First-principles data

Compound, Space group, System, experimental value, Theory, Average volume per atom [Å^3/atom]
antifluorite disodium sulfide, -, (110) plane strained biaxially by +1.5%, unstrained Na2S (Fm-3m): volume 23.39 Å³/atom (diffraction), MACE-MPA-0 (machine-learned potential), 24.2
table salt (NaCl), -, -, volume 22.19 Å³/atom (diffraction), r2SCAN, 21.7
half-Heusler niobium iron antimonide, -, at a pressure of 6 GPa, -, LDA, 16.2
rock-salt sodium bromide, -, at a pressure of 2 GPa, "NaBr (Fm-3m) at ambient pressure: volume 26.65 Å³/atom (305 K, diffraction)", PBE+D4, 24.4
tetragonal NbCo2Al intermetallic, P4/mmm, -, -, PBEsol, 12.5
trigonal Ga2Al2P3As, P3m1, -, -, PBEsol, 20.9
Cs2AgBiCl6 double perovskite, Fm-3m, at 4 GPa, "Cs2AgBiCl6 (Fm-3m) at ambient pressure: volume 31.43 Å³/atom (293 K, diffraction)", PBEsol, 27.5
wurtzite magnesium telluride, -, -, volume 32.42 Å³/atom (diffraction), PBEsol, 33.4
cubic ordered GaAs0.25P0.75, P-43m, -, -, LDA, 20.2
ScGaN2, R3m, -, -, PBEsol, 12.8
tetragonal ordered In0.75Ga0.25As, P-4m2, -, -, PET-OMAD-S (machine-learned potential), 26.8
rock-salt ZrN, Fm-3m, at 2.5 GPa, ZrN (Fm-3m) at ambient pressure: volume 11.99 Å³/atom (diffraction), PBEsol, 11.7